| compound | space group | system | functional | V/N [Å³/atom] | experiment |
|---|---|---|---|---|---|
| PtMn | P4/mmm | - | PBE | 14.7 | volume = 14.66 Å³/atom (diffraction) |
| CuCo | P-6m2, #187 | - | EAM (force field) | 11.5 | - |
| titanium dioxide | P3_221, #154 | biaxially strained by +0.8% in the (0001) plane | PBE | 20.3 | unstrained TiO2 (P42/mnm): volume = 10.38 Å³/atom (diffraction) |
| Al5Cu4Co3 | Cmm2, #35 | - | SevenNet-0 (machine-learned potential) | 13.3 | - |
| Pd5La | P6/mmm, #191 | biaxially strained by +1.5% in the (0001) plane | SCAN | 18.5 | unstrained Pd5La (P6/mmm): volume = 17.97 Å³/atom (diffraction) |
| Pd8Ge3Si | Pmm2, #25 | under 4 GPa | PBEsol | 14.1 | - |
| 8H-silicon carbide | - | biaxially strained by +1% in the (0001) plane | PBEsol | 10.5 | unstrained SiC (8-layer polytype, P63mc): volume = 10.34 Å³/atom (diffraction) |
| Al2PSb | R-3m, #166 | - | PET-OMat-S (machine-learned potential) | 19.8 | - |
| B1 cesium iodide | - | - | WC | 55.3 | CsI (Pm-3m): volume = 47.62 Å³/atom (diffraction) |
| fresnoite (TiBa2Si2O8) | - | - | PBE | 15.2 | volume = 14.54 Å³/atom (diffraction) |
| MgSiO3 | R32 | -1.2% uniaxial strain along [1-100] | rigid-ion Morse (force field) | 9.1 | unstrained MgSiO3 (Pbca): volume = 10.43 Å³/atom (diffraction) |
| Sn2CGe | P63mc | - | PBE | 22.6 | - |